DFT results

1. Mg₆SSe₅ (space group #12): PBEsol static dielectric constant 17.4
2. Rb₂HOCl (space group #11): r2SCAN+D3(BJ)-ATM static dielectric constant 5.8
3. Cs₄ZnSb₂ (space group #166): PBEsol (remark: doubtful) static dielectric constant 8.7
4. barium hexafluorostannate (space group #166), -1% uniaxial strain along [11-20]: r²SCAN static dielectric constant 8.3
5. Hf3SnO8 (space group P2): r²SCAN static dielectric constant 18.6; vs experimental value: Hf3SnO8 (alloy, Pbcn): static permittivity 13 (dielectric measurement)
6. Ba₂GaO₃Cl (space group #129): r2SCAN+D3(BJ) static dielectric constant 15.7
7. MgMoN₂ (space group #194), +4.5% biaxial strain in the (10-10) plane: r²SCAN static dielectric constant 17.6
8. InAl₄PAs₄ (space group #160), -0.75% uniaxial strain along [0001]: r²SCAN static dielectric constant 10.8
9. BaCdF4 (space group Cmc21), on the lattice of BaMgF4: r²SCAN static dielectric constant 8.1
10. Cs2ZnSiTe4 (space group I-42m): PBEsol static dielectric constant 9.5
11. K₂InBiCl₆ (space group #146), +2.25% shear strain between [11-20] and [0001]: PBEsol static dielectric constant 15.1
12. CsAgMgTe₂ (space group #119), on the lattice of CsAgCdTe2: r²SCAN static dielectric constant 9.8
13. YAl₃N₄ (space group #160): r²SCAN static dielectric constant 11.2
14. KBrF6 (space group R-3), on the lattice of KClF6: PBEsol static dielectric constant 8.5
15. LiTaOsGe (space group #216): PBEsol static dielectric constant 36.4
16. K₅AuO₂S (space group #123): PBEsol static dielectric constant 11.1
17. K2RbBiF6 (space group R3), +3% biaxial strain in the (11-20) plane, other dimensions held: PBEsol static dielectric constant 7.2
18. Cd₆HfO₈ (space group #225): r²SCAN (remark: doubtful) static dielectric constant 15.5
19. Ba4TeSeH4 (space group Cmmm): r²SCAN static dielectric constant 13.8
20. half-Heusler NbCoGe: PBEsol static dielectric constant 33.4
21. BeZn₃Te₄ (space group #215), +1.5% biaxial strain in the (001) plane: PBEsol static dielectric constant 10.9
22. B-tantala (space group #15), at 3 GPa: PBEsol static dielectric constant 31.8; vs experimental value: Ta2O5 (phase not stated) at ambient pressure: static permittivity 25 (298 K, approximate)
23. silver tantalate (space group #12), +0.8% biaxial strain in the (010) plane: r²SCAN static dielectric constant 16.0; vs experimental value: unstrained AgTaO3 (R3c): static permittivity 150 (powder, dielectric measurement at 1 MHz)
24. Ga₅AlN₆ (space group #65), +2% biaxial strain in the (001) plane: r²SCAN static dielectric constant 83.1